DFT results

| Crystal | Space group | System | Functional | Remark | Result | lab value |
|---|---|---|---|---|---|---|
| Fe3N2 | Pnma | (001) surface, 11.0 Å film | r2SCAN | - | ⟨d<sub>NN</sub>⟩ 1.978 Å; extent of the slab's atomic coordinates along the surface normal 9.811 Å; shortest interatomic distance 1.865 Å | - |
| KAgCdS<sub>2</sub> | P2/c, no. 13 | neutral vacant cadmium site, supercell size: 30 atoms | r2SCAN | - | calculated largest energy gap near the Fermi level 1.937 eV; calculated energy gap between occupied and unoccupied states 1.937 eV | undoped KAgCdS2 (alloy, P-3m1): band gap 1.92 eV (diffuse reflectance) |
| Sr<sub>3</sub>InO | Pm-3m, no. 221 | substitutional silicon impurity at the indium site, substituted fraction x = 1/7 | MACE-MPA-0 (machine-learned potential) | - | energy of substitution 0.13 eV | - |
| AgAl | P2<sub>1</sub>/m, no. 11 | (001) surface plane, slab thickness = 19.9 Å | HSE06 | - | electronic density of states near the Fermi level (within about 0.2 eV) 0.222 states/eV per atom | - |
| MgTiIrPt | I-4m2, no. 119 | (100) surface plane, slab thickness = 8.3 Å | r2SCAN | - | electronic density of states near the Fermi level (within about 0.2 eV) 0.679 states/eV per atom | - |
| CdZn<sub>5</sub>Se<sub>4</sub>TeS | P3, no. 143 | - | WC | doubtful: it includes the strain energy of another functional's geometry | ΔE<sub>f</sub> -0.62 eV per atom | - |
| cubic Laves phase YbFe<sub>2</sub> | - | - | optB88-vdW | 4f moments left out | electronic density of states near the Fermi level (within about 0.4 eV) 1.326 states/eV per atom; spin polarisation in the vicinity of the Fermi level -41.59 %; largest on-site spin moment 1.972 μ_B | - |
| InSn<sub>5</sub> | - | film, in (010) orientation,, t<sub>film</sub> ≈ 14 Å, surface ∥ parent {110}_tet, Pb replacing the outermost Sn | HSE06 | - | electronic density of states near the Fermi level (within about 0.2 eV) 0.418 states/eV per atom | - |
| CuIn<sub>2</sub>AsSe<sub>2</sub> | I-4m2, no. 119 | (100) surface plane, slab thickness = 8.4 Å | AM05 | - | conduction band minimum below the vacuum level 4.31 eV | - |
| SrTaIr | P4/nmm, no. 129 | - | PET-MAD-S 1.6 (machine-learned potential) | - | Voigt–Reuss–Hill shear modulus 31.44 GPa; E<sub>VRH</sub> 79.50 GPa; C<sub>11</sub> 148.8 GPa; C<sub>12</sub> 68.95 GPa; C<sub>13</sub> 35.92 GPa; C<sub>33</sub> 44.04 GPa | - |
| Mg<sub>14</sub>GaSn | P-6m2, no. 187 | neutral tin-on-magnesium antisite defect (next to 1 Ga, 10 Mg and 1 Sn), supercell size: 32 atoms | r2SCAN | - | average nearest-neighbor outward relaxation at the defect site 0.033 Å; maximum displacement of a host atom from its unrelaxed position 0.392 Å | - |
| Co<sub>2</sub>Pd<sub>3</sub> | R-3m, no. 166 | - | N12 | - | net magnetization 0.85 μB/atom | - |
| Pu | Fddd, no. 70 | (010) surface plane, slab thickness = 4.1 Å | HSE06 | doubtful: it includes the strain energy of another functional's geometry | surface energy γ 1.87 J/m2 | - |
| CuCo2As2O8 | P-1 | - | HISS | - | calculated energy gap 4.34 eV | - |
| Rb2LiCrBr6 | P-3m1 | (10-10) surface, 6.3 Å film | PBEsol | - | net magnetization 0.30 μB/atom | - |
| Pt<sub>3</sub>Ag<sub>2</sub> | R-3m, no. 166 | (10-11) surface plane, slab thickness = 9.6 Å | r²SCAN+SOC | - | electronic density of states near the Fermi level (within about 0.2 eV) 0.865 states/eV per atom | - |
| Ti<sub>2</sub>IrGe<sub>2</sub> | C2/m, no. 12 | substitutional antimony impurity at the germanium site (4-fold site), substituted fraction x = 1/12 | HISS | - | electronic density of states near the Fermi level (within about 0.4 eV) 0.364 states/eV per atom | - |
| SnO<sub>2</sub> | Pnma, no. 62 | (100) surface plane, slab thickness = 9.2 Å | TASK | - | conduction band minimum below the vacuum level 5.60 eV | SnO2 (P42/mnm): electron affinity 4.5 eV |
| MnFe<sub>5</sub>Ge<sub>3</sub> | P-31m, no. 162 | substitutional molybdenum impurity at the manganese site (8-fold site), substituted fraction x = 1/4 | r2SCAN | doubtful | energy of substitution 0.09 eV | - |
| Rh<sub>3</sub>NiAl<sub>4</sub> | P4/mmm, no. 123 | neutral aluminum-on-nickel antisite defect, 32-atom cell, chemical potentials of the pure elements | LDA | doubtful: it includes the strain energy of another functional's geometry | energy of formation 1.53 eV | - |
| hcp Co | P6<sub>3</sub>/mmc, no. 194 | (0001) surface plane, slab thickness = 9.9 Å | HSE06 | doubtful: the cells may be in different spin or electronic states, so their differences needn't come from the stated change | net magnetization 1.84 μB/atom | - |
| hexagonal BaFeO<sub>3</sub> | - | substitutional lithium impurity at the iron site (site 2 of 2), substituted fraction x = 1/6 | PBEsol | - | electronic density of states near the Fermi level (within about 0.4 eV) 0.268 states/eV per atom; spin polarisation in the vicinity of the Fermi level -28.82 %; total magnetic moment per cell 16.4 μ_B; largest on-site spin moment 3.203 μ_B | - |
| 15R-SiC | R3m | O substituting for C (site 2 of 5), 1 in 35 | TM | doubtful: it includes the strain energy of another functional's geometry | energy of substitution 0.03 eV | - |
| Y<sub>2</sub>LuAu<sub>5</sub> | Amm2, no. 38 | - | r2SCAN | - | ΔE<sub>f</sub> -0.88 eV per atom | - |
| BaAs2O6 | C2/c | Ge substituting for As (6-fold site), 1 in 8 | vdW-DF-C09 | doubtful: it includes the strain energy of another functional's geometry | energy of substitution -0.09 eV | - |
| LaCuAu<sub>2</sub> | Cmcm, no. 63 | - | PET-OMat-S (machine-learned potential) | - | V/N 21.8 Å^3/atom | - |
| Sc<sub>5</sub>Pt<sub>4</sub>Sn | P4/mmm, no. 123 | - | r2SCAN | - | ΔE<sub>f</sub> -1.17 eV per atom | - |
| CoGa<sub>4</sub>Al | I4/mcm, no. 140 | substitutional lead impurity at the aluminum site, substituted fraction x = 1/4 | rMS-RPBEl | - | electronic density of states near the Fermi level (within about 0.4 eV) 0.345 states/eV per atom | - |
| B3 BeSe | - | substitutional bismuth impurity at the selenium site, substituted fraction x = 1/27 | HSE06 | - | calculated largest energy gap near the Fermi level 2.129 eV; calculated energy gap between occupied and unoccupied states 0.000 eV; total magnetic moment per cell 1 μ_B; largest on-site spin moment 0.185 μ_B | undoped BeSe (F-43m): band gap 4.0 eV |
| In<sub>3</sub>Ga<sub>3</sub>S<sub>2</sub>Te<sub>4</sub> | Cm, no. 8 | substitutional phosphorus impurity at the sulfur site (site 1 of 2), substituted fraction x = 1/6 | r²SCAN+D4 | doubtful: it includes the strain energy of another functional's geometry | energy of substitution 1.91 eV | - |
| RuCo<sub>2</sub>Ni<sub>2</sub>Al<sub>5</sub> | Amm2, no. 38 | (010) surface plane, slab thickness = 6.0 Å | PBEsol | - | electronic density of states near the Fermi level (within about 0.2 eV) 0.740 states/eV per atom; largest on-site spin moment 0.000 μ_B | - |
| HfZr<sub>3</sub>Al<sub>2</sub>C<sub>2</sub> | P3m1, no. 156 | neutral aluminum self-interstitial, 32-atom cell, chemical potentials of the pure elements | LAK | doubtful: it includes the strain energy of another functional's geometry | energy of formation -0.88 eV | - |